Simulation summary

NiTeSe in C2/m
functional: derived from a Pourbaix diagram (r²SCAN, with tabulated energies of ions and oxides)
largest driving force per Ni atom to decompose in water at pH 0 from −0.2 to 0.2 V: 0.50 eV

NiAsS in #198
functional: derived from a Pourbaix diagram (r²SCAN, with tabulated energies of ions and oxides)
largest driving force per Ni atom to decompose in water at pH 0 from −0.2 to 0.2 V: 0.72 eV